* Al1 B7 N8 [Imm2, orthorhombic], P = 6 GPa: PBE+D3(BJ) longest distance from B to its first shell of neighbours 1.506 Å, change in volume -11.11 %
* ordered CdSe0.4Te0.6 [I-4m2, tetragonal]: AM05+U mean electron mass 0.05 electron masses
* Mo1 Re1 S3 Te1 [P3m1, trigonal], -1.5% isotropic strain within the (0001) plane: PBE+D3(BJ) density of states within about 0.2 eV of the Fermi level 0.299 states/eV per atom, energy relative to the unstrained cell 6.487 meV/atom, mean in-plane stress, positive in tension -3.890 GPa
* CuInSe2 [I-42d], on the lattice of CuGaSe2: DFT (r2SCAN) mean distance to the nearest neighbour 2.372 Å, mean distance from the In site to its 4 nearest neighbours 2.534 Å
* Ag1 Ga1 S4 Zn2 [Pmn21, orthorhombic]: HSE06@PBE theoretical smallest direct gap 2.824 eV
* hcp elemental cadmium, -4.5% isotropic strain within the (0001) plane: PET-OMAD-S (machine-learned potential) volume 20 Å³ per atom [expt.: unstrained Cd (P63/mmc): volume = 21.59 Å³/atom (diffraction)]
* ordered Hg0.5Zn0.5Te [R3m, rhombohedral], +2% isotropic strain within the (0001) plane: DFT (PBEsol) energy relative to the unstrained cell 5.998 meV/atom, mean in-plane stress, positive in tension 1.555 GPa
* PbGe [F-43m], on the lattice of SnGe: DFT (r2SCAN) density of states within about 0.2 eV of the Fermi level 0.094 states/eV per atom
* ordered W0.5Mo0.5O2 [P-421m, tetragonal]: DFT (PBEsol) density of states within about 0.4 eV of the Fermi level 0.261 states/eV per atom
* rock-salt argentous fluoride, +2.4% [001] uniaxial strain: revPBE (remark: doubtful) density of states within about 0.2 eV of the Fermi level 0.155 states/eV per atom
* Hf1 Si4 Ti1 Zr2 [Pm, monoclinic], -3% isotropic strain within the (001) plane: DFT (r2SCAN) lattice constant a 6.655 Å, lattice constant b 3.634 Å, lattice constant c 10.61 Å, density 6.744 g/cm³, mean distance to the nearest neighbour 2.510 Å, shortest distance from Zr to its first shell of neighbours 2.627 Å
* IrNiCuAl3 [Cmcm]: PET-OMat-S (machine-learned potential) energy of formation -0.5 eV per atom
* ordered TiGe0.5Si1.5 [Amm2, orthorhombic]: DFT (PBEsol) density of states within about 0.2 eV of the Fermi level 0.816 states/eV per atom
* ceria (ceric oxide), +1% biaxial strain in (001), no Poisson relaxation: DFT (PBEsol) (remark: without LO-TO splitting) top optical phonon 431 cm⁻¹ [expt.: unstrained CeO2 (cubic fluorite, Fm-3m): highest zone-centre phonon = 464 cm⁻¹ (ceramic, 300 K, Raman scattering)]
* Hf1 Si4 Ta3 [Pm, monoclinic]: DFT (PBEsol) density 11.18 g/cm³, mean distance to the nearest neighbour 2.511 Å, lattice constant a 5.020 Å, lattice constant b 3.790 Å, lattice constant c 6.507 Å, β of the conventional cell 90.53 °
* S1 Se4 Sn8 Te3 [Pm, monoclinic]: hybrid DFT (HSE06) theoretical band gap 0.9 eV